First-principles data

Fe₃Si₄ [C2/m], ferromagnetic by DFT (r2SCAN) -> formation energy -0.07 eV/atom
Hf3VO8 [R-3m] by DFT (r2SCAN) -> density of states within about 0.4 eV of the Fermi level 0.193 states/eV per atom, spin polarisation near the Fermi level 99.77 %, largest spin moment on one atom 1.132 μB
Ru₃Al₂Co₇ [P3m1] by DFT (r2SCAN) -> density of states within about 0.4 eV of the Fermi level 0.903 states/eV per atom, spin polarisation near the Fermi level -30.96 %, largest spin moment on one atom 1.913 μB
Al₄SnSe₈ [R3m] by hybrid DFT (HSE06) -> calculated band gap 0.66 eV
Ga₄Al₂AsSb₅ [C2], ε_biax = +1% in the (001) plane by hybrid DFT (HSE06) -> calculated band gap 0.99 eV
C₄H₈I₄Sn [P4̄2₁c], ε_biax = +0.5% in the (110) plane by HSE06+D3 -> lattice constant a 9.522 Å, lattice constant c 7.429 Å, density 3.365 g/cm³, mean distance to the nearest neighbour 1.396 Å, shortest distance from H to its first shell of neighbours 1.087 Å, longest distance from H to its first shell of neighbours 1.088 Å; vs experiment: unstrained C4H8I4Sn (P-421c): a = 9.402, c = 7.405 Å (298 K, diffraction)
FeCo₂Pd₅ [Cmmm] by HISS -> net magnetic moment 1.19 μB/atom
Mg2Zn3SSe4 [R3m] by hybrid DFT (HSE06) -> calculated band gap 2.74 eV
Te₂Se [P6₃mc], under uniaxial strain of +3% in the [0001] direction by r2SCAN+D3(BJ) -> energy relative to the unstrained cell 1.992 meV/atom, uniaxial stress, positive in tension 0.710 GPa
LaPtPb₂ [P4/nmm] by SevenNet-0 (machine-learned potential) (remark: doubtful: it relaxed to a cell whose proportions differ from the given one's by over 8%) -> shear modulus (Hill average) 10.51 GPa, Young's modulus (Hill average) 29.89 GPa, Poisson's ratio (Hill average) 0.422, longitudinal speed of sound in a polycrystal 2.631 km/s, transverse speed of sound in a polycrystal 0.964 km/s, elastic Debye temperature 108.0 K
Ba₄Bi₂Se [I4/mmm] by hybrid DFT (HSE06) -> calculated band gap 0.72 eV
UGe₂ [Cmmm] by HSEsol -> net magnetic moment 0.64 μB/atom; vs experiment: saturation moment per atom = 0.467 μB
CuAl [Pm-3m] by DFT (PBEsol) -> density of states within about 0.2 eV of the Fermi level 0.322 states/eV per atom, mean Fermi velocity 8.490 10⁵ m/s, energy relative to the Cmcm structure 30.71 meV/atom
TiCo₂As₂ [P3̄m1], under uniaxial strain of +0.5% in the [11̄00] direction by MACE-MPA-0 (machine-learned potential) -> energy relative to the unstrained cell 0.119 meV/atom, uniaxial stress, positive in tension 0.508 GPa
Mo₂Cr₃C₂ [C2/m], under uniaxial strain of +2.4% in the [100] direction by DFT (r2SCAN) -> lattice constant a 8.662 Å, lattice constant b 2.848 Å, lattice constant c 6.581 Å, density 8.387 g/cm³, mean distance to the nearest neighbour 2.094 Å, shortest distance from Cr to its first shell of neighbours 2.015 Å
C₅H₈F₄N₂O [C2/c], ε_biax = +1.5% in the (001) plane by rVV10 -> energy relative to the unstrained cell 0.286 meV/atom, mean in-plane stress, positive in tension 0.330 GPa
Pb₂CdS₃ [Immm] by DFT (r2SCAN) -> calculated band gap 0.90 eV
Li₄NiPtSe₄ [Cm] by GW (G₀W₀@r2SCAN) -> calculated smallest direct gap 1.574 eV
Mg2Be4Se3Te3 [P3m1], on the lattice of Cd2Be4Se3Te3 by hybrid DFT (HSE06) -> calculated smallest direct gap 2.042 eV, hole mass (harmonic mean over directions) 0.456 m_e
Cr₂NbWN₄ [P3m1] by DFT (PBEsol) -> density of states within about 0.2 eV of the Fermi level 0.430 states/eV per atom
Pd₅In [C2/m], fixed Pd₅Ag cell by hybrid DFT (HSE06) -> calculated band gap 0.00 eV
In3GaAs3P [P4/mmm], -2.4% biaxial strain in the (001) plane by SCAN -> density of states within about 0.2 eV of the Fermi level 0.492 states/eV per atom
Sr₂SnO₄ [P4₂/ncm] by DFT (r2SCAN) -> volume 15.0 Å³/atom
Hf₄ScGaN₂ [P6̄m2], under uniaxial strain of -1% in the [11̄00] direction by DFT (r2SCAN) -> mean transverse strain 0.240 %
KLa₂MnO₅ [Immm], spin spiral with a rotation angle of 120° by DFT-LDA (remark: doubtful) -> energy relative to the parallel start 128.1 meV per Mn atom
KCuF₆ [R3̄] by hybrid DFT (HSE06) (remark: doubtful: two programs disagree under PBEsol) -> calculated band gap 2.76 eV
Ga₇P₂N₂Sb₃ [R3m] by PET-OMat-S (machine-learned potential) -> elastic constant C11 54.55 GPa, elastic constant C12 65.01 GPa, elastic constant C13 45.23 GPa, elastic constant C33 124.7 GPa, elastic constant C44 22.60 GPa
Sr₂CrTaO₆ [P4/mbm], ferromagnetic by DFT (PBEsol) -> largest spin moment on one atom 2.583 μB
W₄Ir₂PtAg [Pmm2] by DFT (r2SCAN) -> lattice constant a 2.763 Å, lattice constant b 4.488 Å, lattice constant c 9.849 Å, density 19.34 g/cm³, mean distance to the nearest neighbour 2.756 Å, shortest distance from Ir to its first shell of neighbours 2.755 Å
Ba2CdF6 [I4/mmm] by DFT (r2SCAN) (remark: doubtful) -> hole mass (harmonic mean over directions) 4.101 m_e
K₃LuH₂F₄ [C2/m] by hybrid DFT (HSE06) -> calculated smallest direct gap 5.601 eV
Pb7Se3Te4 [R-3m], R-3m order with 43% unlike pairs by DFT (r2SCAN) -> density 8.029 g/cm³, mean distance to the nearest neighbour 3.162 Å, lattice constant a 4.513 Å, lattice constant c 77.29 Å